Crystal & Method & Volume [Å³ per atom] & measured \\
\hline
monteponite (CdO) & MACE-MPA-0 (machine-learned potential) & 13.6 & volume 12.94 Å³/atom (diffraction) \\